compound, symmetry, system, method, remark, result, experimental value
La3Al11, C2/m, "Sc substituting for La (site 2 of 2), 1 in 6", PBE, doubtful: it includes the strain energy of another functional's geometry, substitution energy E_sub 0.80 eV, -
CdCl2, R-3m, "sheet, 5 layers", PBE+D3(BJ), -, VBM depth below vacuum 7.92 eV, -
CoSO, P3m1, "neutral B at an interstitial site, 27-atom cell", rev-vdW-DF2, -, density of states within about 0.4 eV of the Fermi energy 0.626 states/eV per atom, -
WMoS4, Cm, "sheet, 1 layer", PBE+D3(BJ), -, theoretical Eg 1.78 eV, "WMoS4 (alloy, P63/mmc): optical gap 1.87 eV (1 layer, reflectance contrast at room temperature)"
InSb (indium antimonide), -, "neutral In vacancy defect, 32-atom cell, Sb-rich", PBEsol, -, defect formation energy 2.17 eV, -
WMo3STe7, Pm, -, PBE+D3(BJ), -, lattice parameter a 6.290 Å; b lattice parameter 3.414 Å; c-axis length 13.35 Å, -
Ga2InSb2As (11-20) surface, P3m1, 8.6 Å film, PBE, -, E_vac − E_CBM 3.74 eV, -
stannite CdCu2GeSe4 (100) surface, -, 14.3 Å film, PBEsol, -, surface energy σ 0.69 J m-2, -
InAlNSb, P3m1, "neutral Al vacancy, 36-atom cell, from the pure elements", PBEsol, doubtful, defect formation energy 1.06 eV, -
SnSiGe, Cm, -, PBE, -, mean interatomic distance between silicon and its 4 nearest neighbouring atoms 2.516 Å; mean interatomic distance between germanium and its 4 nearest neighbouring atoms 2.534 Å, -
GeTiO4, Cmmm, "substitutional Nb impurity at the Ti site, 1 in 4", PBE, -, substitution energy E_sub 1.27 eV, -
Ru2Pt intermetallic, Immm, "(010) surface, 9.6 Å film", BLYP, -, electron work function 4.51 eV, -